Calculated properties

## Ti3AlC2N2 in P3m1
GGA-PBEsol results
theoretical density: 4.149 g/cc
average nearest-neighbor distance: 2.018 Å
unit-cell edge length a: 3.494 Å
cell length c: 8.425 Å
average of the 4 shortest interatomic distances from the Ti site: 2.041 Å

## In3AlP3As in Cm
GGA-PBEsol results
theoretical Eg: 0.71 eV

## tellurantimony (antimony tritelluride), under uniaxial strain of +1.6% in the [1-100] direction
LDA results
remark: without LO-TO splitting
maximum zone-center phonon frequency (no LO-TO splitting): 164 1/cm
experimental value: unstrained Sb2Te3 (rhombohedral, R-3m): highest zone-centre phonon = 165 cm⁻¹ (Raman spectroscopy)

## CoNiTe4 in P2/m
BEEF-vdW results
cell volume per atom: 24.2 Å³ per atom

## NbB2 (niobium diboride) in P63/mmc
GGA-PBEsol results
lowest optical-branch frequency at the BZ center (negative for an imaginary mode): 118.9 1/cm

## Ca2In2S5 in P-3m1
rVV10 results
CBM effective mass: 0.17 m₀

## Rb2NaInI4 in P2/m, biaxially strained by +1.5% in the (100) plane
r²SCAN results
strain energy per atom: 0.949 meV per atom
mean biaxial stress (tension positive): 0.225 GPa

## Sr3YAl8 in P3m1
OFR2 results
remark: doubtful: it includes the strain energy of another functional's geometry
E_form: -0.31 eV atom⁻¹

## SnGe4C in I-4m2, +1.5% biaxial strain parallel to (001), zero out-of-plane strain
v2-sregTM results
remark: doubtful: the average over energy may be far from the value at the Fermi level itself, and can even change the other way
density of electronic states g(E) within roughly 0.2 eV on either side of the Fermi level: 0.191 states/eV per atom

## TiWCoCu in Pmmm
optB88-vdW results
cell volume per atom: 13.4 Å³ per atom

## CuPb2As3 in Cc
r²SCAN results
remark: without LO-TO splitting
maximum zone-center phonon frequency (no LO-TO splitting): 233 1/cm

## BaSrZn4O6 in C2/m
r²SCAN+D3(BJ) results
remark: doubtful: it includes the strain energy of another functional's geometry
ΔE_mix vs. Immm SrZn2O3 and Immm BaZn2O3: 10.28 meV per atom

## Ti2TaPb in P4/mmm
PET-OMAD-S (machine-learned potential) results
bulk modulus K: 111 GPa

## Ga2Se3 (digallium triselenide) in I41md, biaxially strained by +1.2% in the (001) plane
r²SCAN results
lowest optical-branch frequency at the BZ center (negative for an imaginary mode): 47.79 1/cm
one-third of the trace of the high-frequency dielectric tensor: 5.416
mean long-wavelength refractive index: 2.327
birefringence (ne − no): -0.082
experimental value: unstrained Ga2Se3 (F-43m): refractive index = 2.7 (Wemple-DiDomenico fit to the index from reflectance below the gap); unstrained Ga2Se3 (phase not stated): electronic permittivity = 8.9

## Sn2Ge3S2Se3 in R3m, -2.25% uniaxial strain along [0001]
LDA results
remark: doubtful: it relaxed to a cell whose proportions differ from the given one's by over 8%
strain energy per atom: 1.615 meV per atom
uniaxial tensile stress (negative in compression): -1.050 GPa

## MgNiTh2N4 in Pmm2
r²SCAN+SOC results
density of electronic states g(E) within roughly 0.2 eV on either side of the Fermi level: 0.199 states/eV per atom

## BaCaIrAgN in Imma, biaxially strained by +1% in the (001) plane
r²SCAN+SOC results
density of electronic states g(E) within roughly 0.2 eV on either side of the Fermi level: 0.432 states/eV per atom

## Al4AsN3 in P3m1
LDA results
E_form: -1.30 eV atom⁻¹

## LuWO4 in P2/c
BEEF-vdW results
cell volume per atom: 12.4 Å³ per atom

## K3ScCl6 in R-3
MACE-MPA-0 (machine-learned potential) results
cell volume per atom: 31.8 Å³ per atom

## In3Al4P7 in R3m
PET-OMAD-S (machine-learned potential) results
lowest optical-branch frequency at the BZ center (negative for an imaginary mode): 34.96 1/cm
directionally averaged lattice thermal conductivity κL at 300 K: 26.80 W m-1 K-1
300 K lattice thermal conductivity (LTC) transverse to the c axis: 31.64 W m-1 K-1
lattice thermal conductivity κL along c at 300 K: 17.13 W m-1 K-1
mean phonon thermal conductivity κph at 300 K, excluding phonon-isotope scattering: 26.86 W m-1 K-1

## CoIrNi4Cu2 in I4/mmm
GGA-PBEsol results
magnetization M: 0.50 μ_B/atom

## RuCuGa2 in P4/mmm
GGA-PBEsol results
lowest optical-branch frequency at the BZ center (negative for an imaginary mode): 72.48 1/cm

## InSn in Fddd
GGA-PBEsol results
cell volume per atom: 26.1 Å³ per atom

## CsAuCdTe2 in Cmme
r²SCAN results
remark: doubtful
CBM effective mass: 0.49 m₀

## monoclinic aluminium niobate in C2/m
r²SCAN results
θD from elastic constants: 643.0 K

## Ba2Sc2O5 in P4/mmm
SevenNet-l3i5 (machine-learned potential) results
E_form: -3.11 eV atom⁻¹

## HfCo2B2 in I4/mmm
GGA-PBEsol results
stiffness matrix element C33: 439.1 GPa
stiffness matrix element C44: 204.1 GPa
Poisson's ratio (Voigt–Reuss–Hill average): 0.226
isotropic aggregate VP: 6.887 km/s
shear sound speed (polycrystalline): 4.096 km/s
θD from elastic constants: 628.9 K

## Hg2GeTe4 in I-4, shear strain of +1.12% between the [001] and [100] directions
HSE results
theoretical Eg: 0.84 eV
experimental value: unstrained Hg2GeTe4 (I-4): band gap = 0.4 eV (polycrystal, Goldsmid-Sharp estimate from the measured Seebeck maximum)

## alpha′-Ag3In
WC results
remark: without LO-TO splitting
maximum zone-center phonon frequency (no LO-TO splitting): 165 1/cm

## As2OSeS in P1
HSE results
remark: doubtful: the cells may differ in a second way, such as a distortion that only some of them made, so their differences needn't come from the stated change
theoretical direct band gap: 2.560 eV

## MoN (molybdenum mononitride) in P63/mmc, biaxially strained by -2.4% in the (11-20) plane
r²SCAN+SOC results
cell volume per atom: 9.7 Å³ per atom
experimental value: unstrained MoN (P63mc): volume = 10.01 Å³/atom (diffraction)